Computed values

alpha-quartz SiO2 [P3221]
functional: DFT-PBEsol
volume: 12.9 Å^3/atom
lab value: volume = 13.03 Å³/atom (diffraction)